First-principles data

Q: What does optB88-vdW give for CsLaTa₂O₆ (space group Fm-3m, No. 225)?
A: The ΔEf is -3.13 eV per atom.

Task: estimate the r2SCAN+D4 result for C₅H₅FAtN (space group P2₁/m, No. 11) (remark: doubtful).
Answer: me* 2.12 m_e

Task: estimate the HSE result for UMn₂Ge₂ (space group I4/mmm, No. 139) (+2.4% biaxial strain in the (001) plane).
Answer: calculated E_gap 0.00 eV
Experiment gives unstrained UMn2Ge2 (I4/mmm) a band gap of 0 eV (a metal, no gap).

Q: What does HSE give for W₂AlInO₈ (space group Cm, No. 8)?
A: The calculated E_gap is 2.03 eV.

Q: What does MACE-MPA-0 (machine-learned potential) give for GdInSe₂ (space group R-3m, No. 166)?
A: The Hill shear modulus is 20.36 GPa, the isotropic Young's modulus in the Voigt–Reuss–Hill (VRH) scheme is 50.08 GPa, the elastic stiffness constant C11 is 62.60 GPa, the elastic stiffness constant C12 is 12.06 GPa, the elastic stiffness constant C13 is 18.04 GPa and the elastic stiffness constant C33 is 56.53 GPa.

Task: estimate the GGA-PBEsol result for Li₃AcBi₂ (space group P-3m1, No. 164) (remark: without LO-TO splitting).
Answer: highest-frequency Γ mode without LO–TO splitting 344 cm-1

Task: estimate the QSGW result for GaBN2 (space group P3m1) (-2% biaxial strain in the (0001) plane).
Answer: calculated minimum direct band gap 5.381 eV

Q: What does HSE give for Ba₅BiAsO₂ (space group Cm, No. 8)?
A: The average distance from the As site to its 8 nearest neighbors is 3.505 Å.

Q: What does GGA-PBEsol give for Fe₆GaIn (space group P4/mmm, No. 123)?
A: The ΔEf is 0.02 eV per atom.

Q: What does HSE give for Ca₂NiO₄ (space group I4/mmm, No. 139) (spins ferromagnetic)?
A: The calculated E_gap is 0.00 eV.

Task: estimate the LDA result for InSb (space group P6₃/mmc, No. 194).
Answer: V/N 26.7 A^3/atom
In experiments on InSb (F-43m), the volume is 33.85 Å³/atom (diffraction).

Task: estimate the HSE result for Co6NiTa2Si2 (space group P3m1) (remark: doubtful: it includes the strain energy of another functional's geometry).
Answer: ΔEf 0.11 eV per atom